Simulation summary

tetraboron carbide [Cm] | HSE06+D3 | Debye characteristic temperature 1560 K [experiment: B4C (R-3m): Debye temperature = 1480 K (polycrystal, from elastic constants, ultrasonic pulse-echo overlap)]
Nb2CAs MAX phase [P63/mmc] | hybrid DFT (HSE06) | Debye characteristic temperature 580 K [experiment: Debye temperature = 520 K (211 MAX phase, calorimetric)]
chalcopyrite CGSe [I-42d] | hybrid DFT (HSE06) | Debye characteristic temperature 283 K [experiment: Debye temperature = 262 K (extrapolated to 0 K)]
zincblende cadmium monosulfide [F-43m] | r²SCANh | Debye characteristic temperature 220 K [experiment: CdS (P63mc): Debye temperature = 219 K]
rocksalt rubidium chloride [Fm-3m] | HSE06+D3 | Debye characteristic temperature 177 K [experiment: Debye temperature = 165 K (calorimetric, low-temperature limit)]
chalcopyrite cadmium germanium diarsenide [I-42d] | HSE06+D3 | Debye characteristic temperature 276 K [experiment: Debye temperature = 253 K (single crystal)]
alpha-dicobalt silicate | B3LYP | Debye characteristic temperature 518 K [experiment: Debye temperature = 551 K (300 K, from elastic constants)]
Ni2NbSn [Fm-3m] | PBE0 | Debye characteristic temperature 346 K [experiment: Debye temperature = 206 K (Heusler)]
rock-salt AgCl [Fm-3m] | HSEsol | Debye characteristic temperature 158 K [experiment: Debye temperature = 183 K (298 K, calorimetric, room temperature fit)]
cubic Laves phase ZrZn2 | PBE0 | Debye characteristic temperature 411 K [experiment: Debye temperature = 327 K (cubic Laves phase, MgCu2 type, polycrystal, calorimetric, at 0 K, zero field)]
wurtzite ZnO [P63mc] | hybrid DFT (HSE06) | Debye characteristic temperature 422 K [experiment: Debye temperature = 416 K]
yttrium tritelluride [Cmcm] | HSE06+D3 | Debye characteristic temperature 237 K [experiment: Debye temperature = 183.8 K (single crystal, calorimetric, relaxation calorimetry)]
fcc Ca [Fm-3m] | hybrid DFT (HSE06) | Debye characteristic temperature 239 K [experiment: Debye temperature = 230 K (fcc, low-temperature value)]
hcp lutecium | DFT (r2SCAN) | Debye characteristic temperature 203 K [experiment: Debye temperature = 166 K (hcp, calorimetric)]
half-Heusler titanium cobalt antimonide [F-43m] | hybrid DFT (HSE06) | Debye characteristic temperature 440 K [experiment: Debye temperature = 416 K (polycrystal, from elastic constants, from speeds of sound)]
LuCoC2 [Amm2] | HSEsol | Debye characteristic temperature 508 K [experiment: Debye temperature = 444 K (orthorhombic CeNiC2-type, calorimetric, low temperature specific heat)]
fluorite-type cobalt disilicide | PBE0 | Debye characteristic temperature 530 K [experiment: Debye temperature = 510 K]
hcp elemental cadmium [P63/mmc] | PBE0 | Debye characteristic temperature 232 K [experiment: Debye temperature = 209 K (A3)]
elemental thallium [P63/mmc] | B3LYP | Debye characteristic temperature 76.7 K [experiment: Debye temperature = 100 K (hexagonal, mean characteristic temperature)]
γ′-Ni3Al [Pm-3m] | r²SCANh | Debye characteristic temperature 545 K [experiment: Debye temperature = 467 K (Cu3Au type, calorimetric, from fit at 10 to 15 K)]
hexagonal close-packed technetium | PBE0 | Debye characteristic temperature 478 K [experiment: Debye temperature = 422 K (hexagonal)]
barium silver germanide (Ba4Ag3Ge20) [Pm-3n] | HSE06+D3 (remark: perhaps far from converged in the k-mesh) | Debye characteristic temperature 247 K [experiment: Debye temperature = 323 K (type-I clathrate, calorimetric, heat capacity)]
hcp titanium | PBE0 | Debye characteristic temperature 547 K [experiment: Debye temperature = 430 K (approximate)]
Ni3Sn-type Sc3In | PBE0 | Debye characteristic temperature 356 K [experiment: Debye temperature = 343 K (from elastic constants, sound velocity)]
Hf-Rh compound HfRh3 [Pm-3m] | HSEsol | Debye characteristic temperature 444 K [experiment: Debye temperature = 400 K (calorimetric, annealed 3 h at 1700 C)]
rhombohedral Sb [R-3m] | PBE0 | Debye characteristic temperature 213 K [experiment: Debye temperature = 200 K (0 to 300 K, approximate value)]
chalcopyrite ZnGeAs2 [I-42d] | PBE0 | Debye characteristic temperature 337 K [experiment: Debye temperature = 263 K (from elastic constants)]
orpiment (arsenious sulfide) | r²SCANh | Debye characteristic temperature 181 K [experiment: As2S3 (amorphous): Debye temperature = 450 K (calorimetric, glass, from Cp-T curves up to Tg, ±50 K, heat capacity curves)]
CoSb2O6 [P42/mnm] | r²SCAN0 | Debye characteristic temperature 606 K
A15 Nb3Sn [Pm-3n] | PBE0 | Debye characteristic temperature 119 K [experiment: Debye temperature = 230 K]
calcium wolframate [I41/a] | r²SCANh | Debye characteristic temperature 358 K [experiment: Debye temperature = 348.1 K (tetragonal, 295 K, from elastic constants, Hill average of measured adiabatic single-crystal elastic constants)]
rutile chromium(IV) oxide [P42/mnm] | PBE0 | Debye characteristic temperature 835 K